Calculated properties

Compound	Symmetry	System	Functional	Remark	Result	experimental value
trigonal SnTaS2Se2	#164	neutral Ta vacancy defect, 24-atom supercell, referenced to the pure elements	optB88-vdW	doubtful: it includes the strain energy of another functional's geometry	formation energy E_f 2.9 eV	-
orthorhombic Pt4CoFe5(110) slab	#47	d_slab = 4.3 Å	optB88-vdW	-	near-Fermi-level density of states (DOS, window half-width ≈ 0.2 eV) 0.961 states/eV per atom; spin polarisation in the vicinity of the Fermi level -68.65 %; largest single-site spin moment (m_max) 3.162 μB	-
orthorhombic Al2InSb3	#44	-	PBEsol	-	E_form -0.1 eV atom⁻¹	-
Fr12Ga17Sn	Cm	-	HSE06	-	calculated ε(lowest unoccupied) − ε(highest occupied) 0.000 eV	-
tetragonal PtCoW2(100) slab	#139	d_slab = 3.8 Å	HSE03+SOC	-	calculated E_gap 0.0 eV	-
tetragonal Al4Zn3Ba	#123	Al-site Ga, substituted fraction x = 1/16	r²SCAN	-	near-Fermi-level density of states (DOS, window half-width ≈ 0.4 eV) 0.317 states/eV per atom	-
orthorhombic Ni2TiHf2(001) slab	#71	d_slab = 4.2 Å	LDA	-	vacuum work function 3.6 eV	-
BaPdGe3	I4mm	(100) surface, 6.8 Å film	PBEsol	-	surface energy 0.8 J/m2	-
tetragonal Ag4HfMg5(110) slab	#123	d_slab = 4.5 Å	HSE06	doubtful	near-Fermi-level density of states (DOS, window half-width ≈ 0.2 eV) 0.530 states/eV per atom	-
monoclinic Al3InP2SbAs	#8	-	r²SCAN	-	electron effective mass 0.17 mₑ	-
Ta2NbW4	Cm	neutral Nb-on-Ta antisite (14-fold site), 28-atom cell	PBEsol	-	near-Fermi-level density of states (DOS, window half-width ≈ 0.4 eV) 0.641 states/eV per atom	-
Nb2MoRu4Ag	P4/mmm	Cu substituting for Ag, 1 in 4	r²SCAN	-	substitution energy E_sub -0.8 eV	-
Pd2Au2Bi	P4/mbm	-	HSEsol	-	near-Fermi-level density of states (DOS, window half-width ≈ 0.4 eV) 0.349 states/eV per atom	-
BaAu2In	R-3m	Sr substituting for Ba, 1 in 8	PBEsol	-	near-Fermi-level density of states (DOS, window half-width ≈ 0.4 eV) 0.526 states/eV per atom	-
Ir2CuAl4	R-3m	(10-11) surface, 10.8 Å film	HSE06	-	calculated E_gap 0.0 eV	-
monoclinic VLuO4	#15	-	vdW-DF2	-	calculated maximum gap around the Fermi energy 2.691 eV; calculated ε(lowest unoccupied) − ε(highest occupied) 2.691 eV	VLuO4 (I41/amd): band gap = 3.76 eV (optical absorption)
tetragonal NiCaAsN	#129	Ca-site Ba, substituted fraction x = 1/8	HSE06	-	substitution energy E_sub 0.9 eV	-
monoclinic Mo6TaTi2(010) slab	#12	d_slab = 19.8 Å	optB88-vdW	-	near-Fermi-level density of states (DOS, window half-width ≈ 0.2 eV) 0.926 states/eV per atom	-
tetragonal BiAu5Mg	#123	neutral Au vacancy defect (10-fold site), 28-atom supercell, referenced to the pure elements	optB88-vdW	doubtful: it includes the strain energy of another functional's geometry	formation energy E_f 0.6 eV	-
tetragonal Ga2InPtLa(100) slab	#129	d_slab = 6.6 Å	HISS+SOC	-	near-Fermi-level density of states (DOS, window half-width ≈ 0.2 eV) 0.423 states/eV per atom	-
tetragonal SnLa2CaO	#123	neutral Ca vacancy defect, supercell of 30 atoms	r²SCAN	-	near-Fermi-level density of states (DOS, window half-width ≈ 0.4 eV) 0.662 states/eV per atom	-
tetragonal Cu3MgSr2As4	#115	As-site P (site 2 of 3), substituted fraction x = 1/16	r²SCAN+rVV10	-	near-Fermi-level density of states (DOS, window half-width ≈ 0.4 eV) 0.152 states/eV per atom	-
B2 AlPd	#221	Pd-site Ni, substituted fraction x = 1/16	PBEsol	-	substitution energy E_sub 0.6 eV	-
rhombohedral Pd6TeS5	#155	-	HSE06	-	calculated E_gap 0.0 eV	-